Computed values

[HSE06@PBE] MgHgS2 [P3m1], at p = 2 GPa: calculated band gap = 1.81 eV
[PBEsol+U] Cu2InAlO4 [P2/m], biaxially strained by -0.5% in the (100) plane: calculated band gap = 1.26 eV
[HSE06] Ti5Pt4NiGe5 [R3m], at p = 6 GPa: calculated band gap = 1.26 eV
[HSE06] PdNiPtSi2 [Pmc21], biaxially strained by -1.2% in the (100) plane: volume = 13.1 Å³ per atom
[HSE06] TaRhCo4 [F-43m] (remark: doubtful): lowest optical phonon at the zone centre (negative if imaginary) = -276.3 cm⁻¹
[r2SCAN+SOC] SrVFeP2 [I-4m2] (remark: doubtful): density of states within about 0.2 eV of the Fermi level = 0.611 states/eV per atom, largest spin moment on one atom = 2.434 μB, largest orbital moment on one atom, in size = 0.049 μB
[LDA] NbO2 [I41/a] (remark: doubtful: it includes the strain energy of another functional's geometry): formation energy = -2.96 eV per atom [measured: NbO2 (deformed rutile, I41/a): formation enthalpy = -2.752 eV/atom (298.15 K, third-law analysis of data at 1673-1823 K, H2 reduction equilibrium)]
[r²SCAN] CoIn8 [P-62m], biaxially strained by +1.5% in the (0001) plane (remark: doubtful): energy relative to the unstrained cell = 1.659 meV/atom
[PET-OMat-S (machine-learned potential)] Cr3Co4Sn2 [P-3m1] (remark: not the ground state): bulk modulus = 159 GPa
[B3LYP] downeyite (SeO2), +2.25% shear deformation between [110] and [001]: onset of strong absorption (10 per μm) = 5.764 eV, reflectance at 589 nm = 10.86 %, refractive index at 589 nm = 1.983, extinction coefficient at 589 nm = 0.000, refractive index at 193 nm = 2.880, extinction coefficient at 193 nm = 0.863 [measured: unstrained SeO2 (P42/mbc): refractive index = 1.76 (at 589 nm)]
[rev-vdW-DF2] As2Se3 [C2/m], at p = 4.5 GPa: calculated band gap = 0.15 eV [measured: As2Se3 (amorphous) at ambient pressure: optical gap = 1.73 eV (optical absorption and reflectivity)]
[B1WC] Au2CdGeS4 [I-42m]: calculated smallest direct gap = 0.365 eV
[HSE06] Lu2Cu2SrPbS6 [Amm2], +1.5% strain along the [100] axis, no transverse cell relaxation: calculated smallest direct gap = 2.686 eV, hole mass (harmonic mean over directions) = 1.440 m_e, energy relative to the unstrained cell = 1.624 meV/atom, uniaxial stress, positive in tension = 1.594 GPa
[LDA] C8H6Br4 [P-1], at 2 GPa: calculated band gap = 2.75 eV
[r²SCAN] Ca5Pt4 [C2/m], +2.25% biaxial strain in the (001) plane, other dimensions held (remark: doubtful: the k-mesh, or the interpolation on it, may be too coarse): density of states within about 0.2 eV of the Fermi level = 0.264 states/eV per atom
[PBEsol+U+SOC] TmMn2Ge2 [I4/mmm]: density of states within about 0.2 eV of the Fermi level = 1.030 states/eV per atom, largest spin moment on one atom = 2.074 μB, largest orbital moment on one atom, in size = 2.156 μB [measured: ordered moment = 6.63 μB (polycrystal, for Tm, 2 K, neutron powder diffraction)]
[rVV10] C6H10S2 [P21/c], biaxially strained by +0.75% in the (001) plane: volume = 10.6 Å³ per atom
[PBEsol] La3Au3Bi4 [I-43d], at p = 0.5 GPa: volume = 26.8 Å³ per atom
[r²SCAN] InGa3N3Sb [Cm]: volume = 16.0 Å³ per atom
[PBEsol] blue gold (AuIn2), +1.5% axial strain in the [111] direction: density of states within about 0.2 eV of the Fermi level = 0.345 states/eV per atom, mean Fermi velocity = 11.50 10⁵ m/s, energy relative to the unstrained cell = 0.398 meV/atom, uniaxial stress, positive in tension = 0.679 GPa
[r2SCAN+rVV10] ZrS2 [P63mc], biaxially strained by -1% in the (0001) plane: volume = 22.8 Å³ per atom
[PBEsol] Y5CSe4 [I4/m]: calculated band gap = 0.00 eV
[r2SCAN+SOC] Pt2PbSi2 [P63/mmc]: formation energy = -0.42 eV per atom
[HSE06+D3(BJ)] C2H7N3O2 [P-1], at p = 1 GPa (remark: without LO-TO splitting): highest zone-center phonon frequency = 3335 cm⁻¹
[rev-vdW-DF2] montroydite (HgO): hole mass (harmonic mean over directions) = 1.276 m_e, median energy of the optical transitions = 4.934 eV
[HSE06] AgInOS [P21/c]: onset of strong absorption (10 per μm) = 2.859 eV, reflectance at 589 nm = 21.05 %, refractive index at 589 nm = 2.648, extinction coefficient at 589 nm = 0.328, refractive index at 193 nm = 2.027, extinction coefficient at 193 nm = 1.606
[WC] antiperovskite Ba3SnO: volume = 31.7 Å³ per atom [measured: volume = 32.34 Å³/atom (diffraction)]
[SevenNet-0 (machine-learned potential)] VAl2Fe [I4/mmm]: volume = 13.3 Å³ per atom
[r²SCAN] AgCu [P4/mmm]: lattice constant a = 2.809 Å, lattice constant c = 3.656 Å, density = 9.864 g/cm³, mean distance to the nearest neighbour = 2.700 Å, shortest distance from Cu to its first shell of neighbours = 2.700 Å, longest distance from Cu to its first shell of neighbours = 2.809 Å [measured: AgCu (amorphous): density = 9.75 g/cm³ (metallic glass)]
[r²SCAN] MgCu2SiS2Se2 [C2] (remark: without LO-TO splitting): highest zone-center phonon frequency = 485 cm⁻¹
[PET-OMat-S (machine-learned potential)] Zr2PdNi3Al2 [P3m1]: bulk modulus = 144 GPa
[HSE06] Mg2HgZnS4 [R3m]: formation energy = -1.04 eV per atom